r²SCAN run on BaAg2Si2 (I4/mmm, tetragonal), under biaxial strain of +1% in the (110) plane (remark: without LO-TO splitting) finished: top zone-centre optical mode = 346 1/cm
r2SCAN+D3(BJ) run on Ag2GaBSe3S (P1) finished: hole effective mass mh* harmonically averaged over directions = 0.753 m0, formation energy referenced to the I-4 phases of Ag2GaBS4 and Ag2GaBSe4 = -0.333 meV atom⁻¹
vdW-DF3-opt1 run on CaMgBiH (P4/nmm, tetragonal) (remark: doubtful: the gap is so narrow that the bands may be crossed or inverted) finished: calculated smallest valence-to-conduction band gap at the same k-point = 0.816 eV
PBEsol run on Zr4Si2CN (P-3m1, trigonal) finished: volume per atom = 15.4 A^3/atom
PBEsol run on RbSnH (P21/m, monoclinic) finished: bulk modulus B0 = 14 GPa
r²SCAN run on ordered Mg0.5Cd0.5Cu (Fm-3m, cubic) finished: electronic DOS in a window of about ±0.2 eV centered on the Fermi energy = 0.264 states/eV per atom, Fermi-surface average of vF = 12.77 10⁵ m/s, orientationally averaged unscreened plasma frequency = 8.757 eV, direction-averaged resistivity scaling figure of merit (ρ0λ) = 8.462 10⁻¹⁶ Ω m²
PET-OMAD-S (machine-learned potential) run on Rb4AuBr3 (Cmmm, orthorhombic), cell parameters taken from Cs4AuBr3 (remark: without LO-TO splitting) finished: top zone-centre optical mode = 77 1/cm
PBEsol+SOC run on BaSrLaRuO6 (R3), +3% uniaxial strain along [11-20] (remark: not the ground state) finished: maximum local spin moment = 1.931 μB, maximum absolute local orbital moment = 0.033 μB
rVV10 run on CH4 (I-43m, cubic), pressure: 1.5 GPa (remark: doubtful: two programs disagree under rVV10) finished: volume per atom = 7.4 A^3/atom
SCAN run on YTaN2O (Fmm2, orthorhombic) finished: calculated smallest valence-to-conduction band gap at the same k-point = 2.100 eV; vs expt.: YTaN2O (alloy, Pnma): band gap = 2.1 eV (diffuse reflectance)
HSE06 run on Ba2Ca2P2O (I4/mmm, tetragonal) finished: calculated smallest valence-to-conduction band gap at the same k-point = 1.201 eV
HISS run on ordered Cd0.5Hg0.5S0.5Te0.5 (R3m, rhombohedral), under biaxial strain of -1.2% in the (10-10) plane finished: calculated bandgap energy = 0.22 eV
HSE06 run on WGeSi (P4/mmm, tetragonal) finished: electronic DOS in a window of about ±0.2 eV centered on the Fermi energy = 0.074 states/eV per atom
rev-vdW-DF2 run on AgTaO3 (C2/m, monoclinic), under biaxial strain of -1.6% in the (010) plane finished: calculated smallest valence-to-conduction band gap at the same k-point = 1.922 eV
PET-MAD-S 1.6 (machine-learned potential) run on Li2CdSn (F-43m, cubic) finished: lowest zone-center optical phonon frequency (negative if imaginary) = 123.6 1/cm
HSE06 run on Ti4V2CN (P-3m1, trigonal) finished: electronic DOS in a window of about ±0.2 eV centered on the Fermi energy = 0.725 states/eV per atom
PBEsol run on Ti2NbGa (Fm-3m) finished: ρ(300 K) = 26.3 μΩ-cm
PET-MAD-S 1.6 (machine-learned potential) run on Li4NBr (R-3m, rhombohedral) finished: second-order elastic constant C44 = 26.34 GPa, polycrystalline Poisson's ratio ν (Hill average) = 0.196, longitudinal sound speed in the polycrystalline material = 5.622 km s⁻¹, polycrystalline transverse sound velocity = 3.458 km s⁻¹, Debye temperature derived from elastic moduli = 474.3 K
LDA run on Ba2SrO3 (P-3m1, trigonal) finished: Debye temperature derived from elastic moduli = 344.8 K
r²SCAN run on KMg4P3 (R-3m, rhombohedral) finished: volume per atom = 23.3 A^3/atom
r²SCAN run on LiNbSe3 (R3c) finished: volume per atom = 22.5 A^3/atom
SCAN run on Sr2AuCuAs2 (P-6m2, hexagonal) finished: volume per atom = 23.5 A^3/atom
PBEsol run on SrSn2S3 (I4/mmm, tetragonal) finished: lowest zone-center optical phonon frequency (negative if imaginary) = -47.02 1/cm, reflectivity R(λ = 589 nm) = 46.99 %, optical constant n at 589 nm = 3.914, Im(ñ) at 589 nm = 2.321, optical constant n at 193 nm = 1.391, Im(ñ) at 193 nm = 2.017
MACE-MPA-0 (machine-learned potential) run on Ta3WCo2 (Fmm2), +1.5% biaxial strain in the (001) plane finished: E_strained − E_unstrained = 6.508 meV atom⁻¹, average of the two in-plane principal stresses (tension taken as positive) = 4.612 GPa
MS-PBEl run on MoCdInF6 (P312) finished: calculated bandgap energy = 1.78 eV
OFR2 run on ordered CdTe0.25Se0.75 (P-43m, cubic) finished: formation energy referenced to the F-43m phases of CdTe and CdSe = 11.07 meV atom⁻¹
HISS run on Au3Si (Pmm2, orthorhombic) finished: volume per atom = 17.1 A^3/atom
r²SCAN run on Nb3Au (Pm-3n), +1% biaxial strain in the (110) plane, other dimensions held finished: mean nearest-neighbor separation = 2.699 angstrom, minimum distance from Nb to its nearest neighbors = 2.617 angstrom, first-shell Nb bond distance (max.) = 3.229 angstrom
HSE06 run on A15 V3Pt (Pm-3n, cubic), +1.5% [110] uniaxial strain (remark: without LO-TO splitting) finished: top zone-centre optical mode = 281 1/cm
r²SCAN run on ordered Mg0.125Cd0.25Zn0.625O (P3m1, trigonal) finished: formation energy per atom = -1.64 eV atom⁻¹
PBE0 run on CoC2N2S2 (C2/m, monoclinic) (remark: doubtful: the run may have ended in a false, metastable or unconverged electronic or spin state) finished: maximum local spin moment = 0.902 μB; vs expt.: ordered moment = 3.018 μB (for Co, 1.5 K, powder neutron diffraction)
r²SCAN run on NiAl (P3m1, trigonal) finished: calculated bandgap energy = 0.00 eV; vs expt.: NiAl (CsCl structure, Pm-3m): band gap = 0 eV (metallic, no gap)